Calculations on InP in P42/mnm with PBEsol yield a mean electron effective mass of 0.06 m_e. Experimentally, InP (F-43m) has an electron mass of 0.0788 m_e (4.2 K, far-infrared cyclotron resonance).